Computed values

Calculations on Ge5Si9 [Cm, No. 8] (shear strain of +3.6% between the [001] and [010] directions) with HSE06@PBE (remark: doubtful: the k-points may have missed a band edge, or a crossing of bands) yield a calculated band gap of 0.9 eV. Calculations on NiRuGdSi2 [I-4m2, No. 119] (+2.25% strain applied along the [001] axis) with DFT (PBE) yield a calculated band gap of 0.0 eV. Experiment gives AlLaO3 (perovskite) a band gap of 5.6 eV (d-state bandgap). Calculations on AlLaO3 [P-3m1, No. 164] with DFT (PBEsol) yield a calculated band gap of 2.0 eV. As measured, unstrained SiC (24-layer polytype, R3m) has a band gap of 2.73 eV (optical). Calculations on 24R-SiC (-0.75% strain applied along the [0001] axis) with DFT (PBEsol) yield a calculated band gap of 1.6 eV. Calculations on a two-dimensional crystal of GeBi2Te4 (biaxial strain ε_∥ = -0.5%) with hybrid DFT (HSE06) yield a calculated band gap of 0.7 eV. With revTPSS, we obtain for Co3RuSi8 [C2/m, No. 12] a calculated band gap of 0.0 eV. Calculations on a two-dimensional crystal of ordered W0.5Mo0.5STe (biaxial strain ε_∥ = +3%) with SCAN yield a calculated band gap of 1.0 eV. Calculations on ordered Sn0.5Ge0.5C [Cm, No. 8] (+0.5% equibiaxial strain in (001)) with HSE06@PBE yield a calculated band gap of 2.7 eV. With rSCAN, we obtain for AuLaBaSi3 [Amm2, No. 38] a calculated band gap of 0.0 eV. Calculations on ordered In0.5Al0.5BN2 [P3m1, No. 156] (cell parameters taken from GaAlB2N4) with DFT (LDA) yield a calculated band gap of 0.0 eV. Calculations on LiSbSe2 [Fddd, No. 70] with DFT (PBE) yield a calculated band gap of 0.0 eV. With PBE0, we obtain for In2CH2 [I-4m2, No. 119] (cell parameters taken from Y2CH2) a calculated band gap of 2.1 eV. Experiment gives PbTe (Fm-3m) a band gap of 0.19 eV (rock salt, 4 K, earlier experiment). Calculations on B1 PbTe with PBEsol0 yield a calculated band gap of 1.4 eV. Calculations on ZrHf2SiO8 [Cm, No. 8] with HSE06@PBE yield a calculated band gap of 5.5 eV. In the lab, SiO2 (P42/mnm) shows an optical gap of 8.75 eV (single crystal, 290 K, optical absorption threshold). With GW (G0W0@PBE), we obtain for stishovite (SiO2) [P42/mnm, No. 136] a calculated band gap of 7.9 eV. Calculations on ordered Ge0.25Si0.75O2 [Immm, No. 71] (+1.5% equibiaxial strain in (001)) with mBJ yield a calculated band gap of 5.2 eV.